Computed values

1. TaSnSe4 (space group P2/m), +3% uniaxial strain along [001]: PBE+D3(BJ) D(EF) 0.504 states/eV per atom, strain-induced change in total energy 6.078 meV atom⁻¹, stress along the uniaxial loading direction (positive for tension) 2.592 GPa
2. cubic perovskite SrRuO3, under 5 GPa: r²SCAN DOS near EF (about ±0.2 eV) 0.229 states/eV per atom, spin polarization P close to the Fermi level -67.50 %, maximum site-projected spin moment 1.129 μB; vs expt.: SrRuO3 (Pnma): ordered moment 1.4 μB (for Ru, at a low temperature, by neutron diffraction, on a powder)
3. HfMo2N3 (space group C2/m), uniaxial strain ε = -0.8% along [010]: r²SCAN DOS near EF (about ±0.4 eV) 0.343 states/eV per atom, strain-induced change in total energy 0.926 meV atom⁻¹, stress along the uniaxial loading direction (positive for tension) -3.324 GPa
4. ordered TiGe0.5Si1.5 (space group P2/c), (001) in-plane biaxial strain of -2%: GGA-PBEsol longest Ti–neighbour distance in the first coordination sphere 3.208 angstrom, relative change in the (001) interplanar spacing 0.502 %
5. WVN2 (space group Pmm2), keeping the NbVN2 lattice: vdW-DF-cx DOS near EF (about ±0.2 eV) 0.514 states/eV per atom, mean magnitude of the group velocity on the Fermi surface 3.730 10⁵ m/s
6. KCaCO3F (space group P-6m2), +2% biaxial strain in the (0001) plane, other dimensions held: GGA-PBEsol calculated Eg (direct) 4.274 eV
7. HfLiGa (space group P-6m2): GGA-PBE average volume per atom 17.3 Å³/atom
8. ordered ZnS0.25Se0.5Te0.25 (space group Pm): PET-MAD-S 1.6 (machine-learned potential) (remark: without LO-TO splitting) maximum zone-center phonon frequency (no LO-TO splitting) 282 cm-1
9. CaSc2NbO6 (space group R32): SevenNet-l3i5 (machine-learned potential) average volume per atom 12.7 Å³/atom
10. MnSe (space group P63/mmc), under 16 GPa: revPBE (remark: not the ground state) DOS near EF (about ±0.2 eV) 0.819 states/eV per atom, mean magnitude of the group velocity on the Fermi surface 3.154 10⁵ m/s, spin polarization P close to the Fermi level -14.39 %, maximum site-projected spin moment 2.290 μB
11. In2PAs (space group Ima2): GGA-PBEsol average volume per atom 26.6 Å³/atom
12. WMo3S6Se2 (space group Pm): GFN1-xTB (tight binding) (remark: doubtful: it relaxed to a cell whose proportions differ from the given one's by over 8%; without LO-TO splitting) maximum zone-center phonon frequency (no LO-TO splitting) 413 cm-1
13. B2NP (space group Cmm2), under 1.5 GPa: HSE06@PBE calculated Eg (direct) 1.646 eV
14. AuCu3-type LuGa3: LDA (remark: doubtful) mean magnitude of the group velocity on the Fermi surface 7.785 10⁵ m/s
15. PdNi3Ge2Si2 (space group Pm), under 10 GPa: CHGNet 0.3.0 (machine-learned potential) (remark: doubtful: it relaxed to a cell whose proportions differ from the given one's by over 8%) average volume per atom 12.8 Å³/atom
16. SnWS2Se2 (space group P3m1): optB88-vdW DOS near EF (about ±0.2 eV) 0.285 states/eV per atom